Computed values

With at 0 K, r2SCAN+rVV10, we obtain for C$_{10}$N$_{2}$SeF$_{6}$ (space group P2$_{1}$) a maximum r$_{ij}$^S of 1.88 pm/V, a maximum clamped electro-optic figure of merit n³r of 14.4 pm/V and a clamped n³r/ε in the optimal direction (ε parallel to the applied field) of 3.73 pm/V. With DFT-r2SCAN, we obtain for Ag$_{2}$Al$_{2}$TeS$_{3}$ (space group C2) a bulk elastic modulus of 60 GPa. Calculations on La$_{4}$Zn$_{3}$Bi$_{8}$ (space group I$\bar{4}$2m) with DFT-r2SCAN yield a width of the photon-energy range with indefinite permittivity of 0.52 eV, a metric chroma (C*) of 2, a CIELAB lightness of 77, a colour coordinate a* of 2, a CIE b* of -2 and a smallest principal plasma frequency ħω_p of 1.15 eV. Calculations on Li$_{3}$Cd$_{2}$In$_{3}$ (space group Immm) with DFT-r2SCAN yield a volume of 20.5 Å³ per atom. Calculations on KBi5S8 (space group Cm) with r2SCAN+rVV10 yield a shear modulus of 11 GPa and an elastic modulus (E) of 28 GPa. With r2SCAN+D4, we obtain for NbTe2 (space group P63mc) a crystal density of 6.88 g/cm^3 and a N(E$_{F}$) of 0.34 per eV per atom. Experiment gives NbTe2 (monoclinic, distorted octahedral, C2/m) a density of 7.37 g/cm³. Calculations on LiNdCl$_{4}$ (space group I4$_{1}$/a) with Slack's formula on r2SCAN+rVV10's elastic constants yield a phonon thermal conductivity at T = 300 K (Slack model) of 0.5 W/m·K. Calculations on SrMg$_{9}$Al$_{3}$ (space group C2/m) with DFT-r2SCAN yield an E$_{f}$ of -0.07 eV atom⁻¹. Calculations on the (20-1) surface of Sc5GeSe5 (space group C2/m) with DFT-r2SCAN yield a surface energy per unit area of 0.61 J m-2. Calculations on ordered Mg$_{0.2}$Zn$_{0.8}$O (space group P3m1) with DFT-r2SCAN yield a volume of 11.8 Å³ per atom. With DFT-HSE06, we obtain for Ca$_{2}$BiF (space group Cmcm) a calculated E$_{g}$^dir of 1.01 eV and a calculated band gap with SOC of 0.72 eV. With DFT-r2SCAN, we obtain for C-type GaP3O9 (space group Cc) a volume of 11.8 Å³ per atom. With DFT-r2SCAN, we obtain for CsTlPb (space group Imma) an E$_{f}$ of -0.16 eV atom⁻¹. With r2SCAN's bands fitted to HSE06's (with spin-orbit coupling), we obtain for GeSiO$_{3}$ (space group R$\bar{3}$) an E$_{CBM}$ − E$_{VBM}$ of the bands used (HSE06+SOC) of 2.27 eV. Calculations on NaBi$_{2}$FeO$_{6}$ (space group P2$_{1}$) with r2SCAN+U yield a shear modulus of 56 GPa and an elastic modulus (E) of 144 GPa. Calculations on RuIr$_{2}$ (space group P$\bar{3}$m1) with DFT-r2SCAN yield a shear modulus of 242 GPa and an elastic modulus (E) of 595 GPa. Calculations on the (102) surface of cesium tetrabromogallate (space group Pnma) with DFT-r2SCAN yield a surface energy per unit area of 0.08 J m-2. With r2SCAN+rVV10, we obtain for the (112) surface of plagionite (Pb$_{5}$Sb$_{8}$S$_{17}$) a surface energy per unit area of 0.32 J m-2. Calculations on TbHI2 (space group R3m) with DD-r2SCANH (remark: 4f levels left out) yield an offset of the lowest direct gap above the band gap computed with DD-r²SCANH of 0.35 eV. Calculations on Ba$_{2}$Cu$_{2}$O$_{5}$ (space group Pna2$_{1}$) with r2SCAN+U yield a calculated band gap of 1.32 eV. With optB88-vdW, we obtain for gallium(II) sulfide (space group R$\bar{3}$m) a volume of 22.3 Å³ per atom. Experimentally, GaS (P63/mmc) has a volume of 21.57 Å³/atom (diffraction). Calculations on CsMgGaF$_{6}$ (space group Imma) with r2SCAN+rVV10 yield a volume of 14.7 Å³ per atom. Calculations on orthorhombic zinc tin nitride (space group Pna2$_{1}$) with DFT-r2SCAN yield a r2SCAN Boltzmann-transport lattice thermal conductivity κ$_{l}$ along the best-conducting direction at 300 K of 46.81 W/m·K. With r2SCAN+U, we obtain for K$_{2}$Fe$_{2}$O(BO$_{3}$)$_{2}$ (space group P321) (remark: without LO-TO splitting) an ω$_{max}$(Γ) of 1347 cm-1. With DFT-r2SCAN, we obtain for the (12$\bar{3}$2) surface of Sc$_{3}$CrO$_{6}$ (space group R$\bar{3}$) a surface energy per unit area of 1.70 J m-2. With Boltzmann equation in r2SCAN, we obtain for Mg$_{2}$InPN$_{4}$ (space group Pmn2$_{1}$) a ratio of coherence conductivity κ$_{c}$ to total lattice thermal conductivity κ$_{L}$ at 300 K (BTE with the r2SCAN functional) of 0.58 %, a κ$_{L}$ anisotropy (max/min) at 300 K from the r²SCAN phonon BTE of 1.34, a r2SCAN BTE phonon thermal conductivity κ$_{ph}$ in the direction of poorest heat conduction at 300 K of 25.15 W/m·K, an average relative linewidth ⟨Γ/ω⟩ at 300 K from the r2SCAN phonon Boltzmann equation of 0.58 % and a mean phonon thermal conductivity at 300 K calculated with the r2SCAN functional of 30.7 W/m·K. Calculations on Mg2ZnAs2 (space group P3m1) with Boltzmann equation in r2SCAN yield a ratio of coherence conductivity κ$_{c}$ to total lattice thermal conductivity κ$_{L}$ at 300 K (BTE with the r2SCAN functional) of 11.94 %, a κ$_{L}$ anisotropy (max/min) at 300 K from the r²SCAN phonon BTE of 1.72, a r2SCAN BTE phonon thermal conductivity κ$_{ph}$ in the direction of poorest heat conduction at 300 K of 1.20 W/m·K, an average relative linewidth ⟨Γ/ω⟩ at 300 K from the r2SCAN phonon Boltzmann equation of 4.11 %, an average κ$_{L}$ at 300 K (BTE, r2SCAN) of 1.78 W/m·K and an isotropically averaged lattice contribution to the thermal conductivity for a crystallite size of 20 nm at 300 K (DFT, r2SCAN) of 1.14 W/m·K. With r2SCAN+rVV10, we obtain for half-Heusler VRuSb a shear modulus of 55 GPa and an elastic modulus (E) of 149 GPa. With DFT-HSE06, we obtain for Ti$_{2}$V$_{4}$O$_{9}$ (space group P$\bar{3}$c1) a phonon MFP at 50% of cumulative κ$_{L}$ at 300 K from the HSE06 Boltzmann transport equation of 55.6 nm and a proportion of heat-carrying phonon scattering due to 4-phonon interactions at 300 K (Peierls-Boltzmann equation, HSE06 hybrid functional) of 2.7 %. With r2SCAN+rVV10, we obtain for InGa$_{2}$P$_{3}$ (space group Cc) a volume of 21.7 Å³ per atom. Calculations on Y$_{2}$NS (space group R$\bar{3}$m) (temperature: 300, mass of: S, mass: 89.0) with Boltzmann equation in the hybrid HSE06, with S's mass set to 89 (remark: without scattering by electrons; metallic, and in good metals electrons carry most of the heat; the lattice part leaves out scattering by electrons, so may be too high) yield an average lattice thermal conductivity at 300 K from the Boltzmann transport equation (HSE06, mass of one element changed) of 17.88 W/m·K, a lattice thermal conductivity along the most conductive direction at 300 K from the Boltzmann transport equation (HSE06, atomic mass of one element changed) of 22.29 W/m·K, a lowest directional κ$_{L}$ at 300 K from the HSE06 phonon Boltzmann transport equation with one element's mass modified of 15.68 W/m·K, a lattice thermal conductivity anisotropy ratio κ$_{max}$/κ$_{min}$ at 300 K (BTE, HSE06, one element's mass changed) of 1.42, a directionally averaged lattice thermal conductivity of the isotopically pure crystal at 300 K from the Boltzmann transport equation using HSE06, with an altered atomic mass for one element of 18.17 W/m·K and a lattice thermal conductivity along the a axis at 300 K from the Boltzmann transport equation using HSE06, with the mass of one element altered of 15.68 W/m·K. Calculations on InSbTe$_{4}$ (space group P$\bar{1}$) with HSE06+D3 yield a crystal density of 6.20 g/cm^3 and an energy relative to competing phases of 102 meV atom⁻¹.